Computed values

Li2DyIn (space group Fm-3m, #225) by MACE-MPA-0 (machine-learned potential) => volume 20.1 Å³ per atom
cubic spinel cobalt ferrite by rigid-ion Morse (force field) => volume 10.3 Å³ per atom
CuSn<sub>2</sub>Zn<sub>3</sub>O<sub>6</sub> (space group #25), under an applied pressure of 6 GPa by PBE+D3(BJ) => volume 12.4 Å³ per atom
rhombohedral Sb (space group R-3m), +1% biaxial strain in the (0001) plane by SCAN => volume 30.3 Å³ per atom [experiment: unstrained Sb (R-3m): volume 30.20 Å³/atom (diffraction)]
In<sub>2</sub>GaSe<sub>3</sub> (space group #12), under biaxial strain of -3% in the (001) plane by PBE+D3(BJ) => volume 25.1 Å³ per atom
ScTaSbP (space group #187) by PET-MAD-S 1.6 (machine-learned potential) => volume 20.1 Å³ per atom
Mg<sub>2</sub>Cd<sub>2</sub>P<sub>2</sub>BrCl (space group #5), ε_[010] = +1%, uniaxial by PET-OMAD-S (machine-learned potential) => volume 27.3 Å³ per atom
NaLiS<sub>2</sub> (space group #194), under biaxial strain of +1.5% in the (0001) plane by DFT (PBE) => volume 20.4 Å³ per atom